DFT results

We ran PBEsol on AgAu2Sn (110) in Cmcm (10.2 Å thick film) (remark: doubtful) and found that its DOS near E_F (about ±0.2 eV) is 0.300 states/eV per atom. We ran r2SCAN on a neutral Sc vacancy in ScAlN2 in R3m (28-atom cell) and found that its calculated largest spacing between adjacent energy levels near the Fermi level is 1.661 eV and its calculated energy of the lowest unoccupied state relative to the highest occupied state is 0.938 eV. When O8Ti3Zr in I-42m is calculated with PBEsol, the calculated energy band gap is 2.49 eV. When the neutral point defect V_Sb (site 3 of 3) in BiSb3SeTe5 in Cm (vs. pure elements, 30 atoms/cell) is calculated with PBE+D3(BJ), the defect formation enthalpy ΔH_f is 1.96 eV. When gamma-phosphorus(V) nitride (100) (6.5 Å thick film) is calculated with r2SCAN, the average nearest-neighbor distance is 1.620 Å, the vertical distance between the film's topmost and bottommost nuclei is 5.512 Å and the min. internuclear distance is 1.537 Å. When GePt3 in C2/m is calculated with PBEsol, the atomic volume is 15.1 Å3/atom. We ran PBEsol on Ag5CuSn2 in Pmm2 and found that its lattice constant a is 4.688 Å, its b is 5.808 Å and its lattice parameter c is 5.141 Å. We ran PBE on As3GaIn2 in P3m1 (remark: doubtful: it includes the strain energy of another functional's geometry) and found that its E_f is -0.25 eV per atom. We ran PBE on HfRh3 in Pm-3m and found that its atomic volume is 15.3 Å3/atom. In experiments on it, the volume is 14.96 Å³/atom (diffraction). We ran PBE on the point defect Sb_Ge in CGeSn2 in P3m1 (site fraction 1/9) and found that its lattice constant a is 3.967 Å, its lattice parameter c is 6.747 Å, its ⟨d⟩ from the doped site to its 4 NNs is 2.785 Å and its change in average atomic volume is 1.741 %. We ran PW91 on a (11-20)-oriented surface of zinc silicon nitride (ZnSiN2) in P3m1 (6.1 Å thick film) and found that its electron affinity is 4.06 eV. We ran MACE-MPA-0 (machine-learned potential) on CO4Si (010) in Cc (3.9 Å thick film) and found that its surface energy per unit area is 0.54 J/m2. When a free-standing 2D crystal of AlGa2In3Se6 is calculated with PBEsol, the average nearest-neighbor distance is 2.512 Å, the distance between the outermost atomic planes is 5.288 Å, the lattice constant a is 3.857 Å, the b is 20.09 Å, the average distance d_avg from Ga to the 4 nearest atoms is 2.480 Å and the average distance d_avg from Al to the 4 nearest atoms is 2.502 Å. When Al2As2In3Sb3 in Imm2 is calculated with PBE, the K_0 is 46 GPa. We ran optB88-vdW on the point defect P_C (site 2 of 7) in C7HfNb2Ta4 in R3m (P doping level: 14.3%) and found that its DOS near E_F (about ±0.4 eV) is 0.377 states/eV per atom. We ran PBE on the (110) surface of PdNiAg2 in Pmmm (4.6 Å film) and found that its magnetic moment per atom is 0.18 μ_B/atom.